First-principles data

According to HSE06+D3, CuPt-ordered In0.5Ga0.5P in R3m has a net magnetic moment of 0.0 μB per atom.

At the r2SCAN meta-GGA level, Cu2V2O7 (copper pyrovanadate) in Fdd2 shows a calculated band gap of 1.4 eV. When it is measured, the band gap is 2.13 eV (powder, diffuse reflectance).

According to HSE06 with spin-orbit coupling where it matters, over all directions, BaInGeF in P3m1 has a mean electron effective mass of 0.06 electron masses.

At the r2SCAN meta-GGA level, ScMn2 in Cmcm shows a formation energy of -0.1 eV per atom.